DFT results

S3 Se1 Ta1 W1, freestanding sheet, -2% uniaxial strain in its plane, at right angles to a shortest lattice vector by r2SCAN+rVV10 -> calculated energy band gap 0.00 eV
TiSiC2 [P63mc], at 8 GPa by PBE -> mean atomic volume 11.3 Å³ per atom
tetragonal Ta2 Zr1 [#139], +3% uniaxial strain along [001] by PBEsol -> unit-cell parameter a 3.313 Å, lattice constant c 10.56 Å, theoretical density 12.98 g cm⁻³, mean distance to the closest neighbouring atom 2.850 Å, minimum first-shell distance around Ta 2.766 Å, longest center-to-vertex distance in the Ta coordination polyhedron 3.376 Å
cubic Ge1 Hf1 [#225] by PBEsol -> ΔE$_f$ -0.64 eV/atom
ordered AlTe$_{0.25}$Se$_{0.25}$S$_{0.5}$, freestanding sheet by HSE06@PBE (remark: doubtful) -> conduction band minimum below the vacuum level 3.62 eV
hexagonal Al9 Co2 Eu1 [#191], at 10 GPa by PBE -> mean atomic volume 15.8 Å³ per atom; vs observed: Al9 Co2 Eu1 (P6/mmm) at ambient pressure: volume 17.40 Å³/atom (293 K, diffraction)
Sn5GeSi4 [R3m], -2% biaxial strain in the (11-20) plane by PBEsol -> unit-cell parameter a 4.172 Å, lattice constant c 51.72 Å, theoretical density 4.881 g cm⁻³, mean distance to the closest neighbouring atom 2.523 Å, minimum first-shell distance around Ge 2.391 Å, longest center-to-vertex distance in the Ge coordination polyhedron 2.521 Å
rhombohedral In3 O6 Sc1 [#146], -2% biaxial strain in the (0001) plane by PBE -> mean atomic volume 12.7 Å³ per atom
orthorhombic ordered Na$_{0.5}$Li$_{0.5}$TaO$_3$ [#65] by PBEsol (remark: doubtful) -> hole effective mass m$_h$* harmonically averaged over directions 1.669 m0
L10 CoPd by PBEsol -> unit-cell parameter a 2.631 Å, lattice constant c 3.683 Å, theoretical density 10.77 g cm⁻³, mean distance to the closest neighbouring atom 2.618 Å
orthorhombic Cd7 S4 Se4 Sn1 [#65] by MACE-MPA-0 (machine-learned potential) -> lowest zone-center optical phonon frequency (negative if imaginary) -45.58 1/cm
hexagonal Cu1 Lu3 S3 Te2 [#189] by PBEsol -> m$_e$* 0.89 m0
SrHgPBr [Pmm2] by r2SCAN+D3(BJ) -> m$_e$* 0.29 m0
CuAu-ordered In$_{0.5}$Ga$_{0.5}$Sb by PBE -> energy relative to the P3m1 phase -17.02 meV/atom
wurtzite GaP by GFN1-xTB (tight binding) -> lowest zone-center optical phonon frequency (negative if imaginary) 71.97 1/cm
orthorhombic S2 Sc2 Se2 Zn1 [#35] by SevenNet-0+D3(BJ) (machine-learned potential) -> mean atomic volume 25.7 Å³ per atom